Computed values

According to LDA, ordered In₀.₁₂₅Ga₀.₁₂₅Al₀.₇₅P₀.₅As₀.₅ in #44 (remark: doubtful: it includes the strain energy of another functional's geometry) has a ΔH_mix relative to InAl₃P₂As₂ (Amm2) and GaAl₃P₂As₂ (Amm2) of 1.683 meV/atom. According to PBEsol, W replacing Ta (WTa) in hexagonal TaB₂ (1/8 substitution) has a D(E) averaged from about 0.4 eV below to about 0.4 eV above EF of 0.310 states/eV per atom. At the r2SCAN level, V₂SiN₂S₂ in #187 shows an a-axis length of 3.007 Å, a c-axis length of 10.31 Å, a mass density of 4.565 g/cc, a mean nearest-neighbour distance of 2.073 Å and a min. internuclear distance of 1.736 Å. At the HISS level, UNI in #129 shows a maximum local spin moment of 1.637 μ_B. According to PBEsol, a neutral interstitial Kr atom (Krᵢ) in ordered Zr₂Ge₀.₅Si₀.₅ in #124 (24-atom simulation cell, with respect to the elemental phases) has a formation enthalpy of 8.57 eV. According to HSE06, the (100) surface plane of scandium cobalt nickel germanide ScCoNiGe₂ in #119 (slab thickness = 3.8 Å) has a D(E) averaged from about 0.2 eV below to about 0.2 eV above EF of 0.217 states/eV per atom and a spin polarisation near the Fermi level of 66.82 %. At the HISS level, the calcium tin sulfide CaSn₂S₅ in #59 shows an electron effective mass m* of 0.33 m_0. At the HSE06 level, a neutral Ge-site vacancy (VGe) (site 2 of 5) in ordered Ge₀.₃₁₂₅Si₀.₆₈₇₅ in #8 (32 atoms/cell) shows a calculated electronic gap between occupied and empty levels of 0.000 eV. At the MACE-MPA-0 (machine-learned potential) level, the strontium manganese zirconium nitride SrMnZrN₃ in #11 shows a cell volume per atom of 14.9 A^3/atom. At the PET-OMAD-S (machine-learned potential) level, Li₂SnS₂Se in #36 shows a formation energy of -0.88 eV/atom. According to rev-vdW-DF2, a two-dimensional (2D) nanosheet of ordered Sn₀.₅Ge₀.₅SSe in #8 (layer count 1) (remark: doubtful) has an electron effective mass m* of 0.38 m_0. At the HSE06 level, ordered Mg₀.₅Cd₀.₅In₂O₄ in #160 shows a calculated largest gap near EF of 2.144 eV and a calculated electronic gap between occupied and empty levels of 2.144 eV. At the r2SCAN level, Pb replacing Sn (PbSn) (site 1 of 2) in beryllium zinc tin arsenide BeZnSn₂As₄ in #82 (1/10 substitution) shows a calculated largest gap near EF of 0.629 eV and a calculated electronic gap between occupied and empty levels of 0.629 eV. At the HSE06 level, SrSc2O4 in Cmcm shows a calculated largest gap near EF of 4.492 eV and a calculated electronic gap between occupied and empty levels of 4.492 eV. At the HSE06 level, the (100) surface plane of Ru-Rh compound RuRh₃ in #139 (slab thickness = 5.7 Å) shows a work function φ of 4.85 eV. At the PBEsol level, Ti5NbAl2C4 in P-3m1 shows a formation energy of -0.82 eV/atom. According to PBEsol, a neutral Sc-site vacancy (VSc) in Sc-Ru-Ga compound ScRuGa in #189 (27 atoms/cell) has a D(E) averaged from about 0.4 eV below to about 0.4 eV above EF of 0.576 states/eV per atom. At the PBEsol+SOC level, Fe replacing Cu (FeCu) in Hf-Co-Cu compound Hf₃Co₂Cu in #123 (1/4 substitution) shows a D(E) averaged from about 0.4 eV below to about 0.4 eV above EF of 0.886 states/eV per atom, a net magnetic moment of the simulation cell (spin only) of 4.943 μ_B, a maximum local spin moment of 0.762 μ_B and a largest magnitude of the atomic orbital moment μL of 0.057 μ_B. Experimentally, BaMgPF (P4/nmm) has a = 4.31, c = 9.503 Å (LaOAgS-type (1111) tetragonal, 293 K, powder XRD). At the r2SCAN level, BaMgPF in #129 shows an a-axis length of 4.319 Å and a c-axis length of 9.519 Å. At the r2SCAN level, the (100) surface plane of calcium nickel phosphide CaNi₂P₄ in #70 (slab thickness = 3.8 Å) shows a mean nearest-neighbour distance of 2.263 Å, a slab thickness d between the centres of the outermost atoms of 3.052 Å and a min. internuclear distance of 2.129 Å. According to EAM (force field), Pt2Ag7 in P-62m has a bulk elastic modulus of 122 GPa. At the r2SCAN level, the (110) surface plane of copper oxide Cu₂O₃ in #43 (slab thickness = 3.7 Å) shows an EA of 6.55 eV. At the PBEsol level, Ge replacing Ga (GeGa) (site 1 of 2) in Mg-Sc-Ga compound MgScGa₆ in #123 (1/24 substitution) (remark: doubtful) shows a substitutional energy of 0.09 eV. According to PET-OMat-S (machine-learned potential), the La-Au-Ga-Al compound LaAuGaAl₂ in #44 has a formation energy of -0.65 eV/atom.